PET-OMat-S (machine-learned potential) gives Al$_{12}$NiCo$_{3}$Ta$_{8}$ (R-3m, no. 166) an average volume per atom of 14.8 Å^3/atom.
MACE-MPA-0 (machine-learned potential) predicts that Mo$_{2}$TaO$_{8}$ (C2/m, no. 12) has an average volume per atom of 16.5 Å^3/atom.
PBEsol gives AgCuCo$_{6}$ (Pmm2, no. 25) an average volume per atom of 11.3 Å^3/atom.
PET-MAD-S 1.6 (machine-learned potential) gives InVO4 (Cmcm) (+1% biaxial strain in the (001) plane) an average volume per atom of 13.8 Å^3/atom. Experiment gives unstrained InVO4 (Cmcm) a volume of 13.53 Å³/atom (diffraction).
Stillinger-Weber (force field) predicts that Hg$_{3}$Cd$_{2}$S$_{2}$Se$_{3}$ (Cm, no. 8) (-1.2% biaxial strain in the (100) plane) has an average volume per atom of 26.4 Å^3/atom.
PET-OMAD-S (machine-learned potential) gives MoTaN$_{2}$ (Pmm2, no. 25) (Pmm2 order with 50% unlike pairs) an average volume per atom of 10.3 Å^3/atom.
PET-OMat-S (machine-learned potential) predicts that MgPb$_{4}$Se$_{3}$Te$_{2}$ (R-3m, no. 166) has an average volume per atom of 30.2 Å^3/atom.
SevenNet-0 (machine-learned potential) gives MgBa$_{2}$S$_{2}$Br$_{2}$ (I4/mmm, no. 139) (+1.2% biaxial strain in the (001) plane) an average volume per atom of 31.1 Å^3/atom.
r2SCAN+D3(BJ) gives C6H12N2O8 (P-1) (at 6 GPa) an average volume per atom of 6.9 Å^3/atom. Experimentally, C6H12N2O8 (P-1) at ambient pressure has a volume of 8.99 Å³/atom (120 K, diffraction).
r²SCAN predicts that ZnNiCoZr (F222, no. 22) (+1.5% biaxial strain in the (110) plane) has an average volume per atom of 13.8 Å^3/atom.
r²SCAN predicts that Ti$_{5}$HfC$_{4}$ (P3m1, no. 156) (at 16 GPa) has an average volume per atom of 11.7 Å^3/atom.
r²SCAN predicts that Y$_{3}$As$_{4}$ (I-43d, no. 220) has an average volume per atom of 22.8 Å^3/atom.
PBEsol predicts that KNbSe3 (Pm-3m) has an average volume per atom of 25.8 Å^3/atom.
PBEsol gives CdPb$_{3}$SeTe$_{3}$ (Cm, no. 8) an average volume per atom of 30.5 Å^3/atom.
PET-OMat-S (machine-learned potential) predicts that NaSbSe2 (R-3m) has an average volume per atom of 26.5 Å^3/atom.
PBEsol predicts that AlRhRu (Cmcm, no. 63) has an average volume per atom of 13.7 Å^3/atom.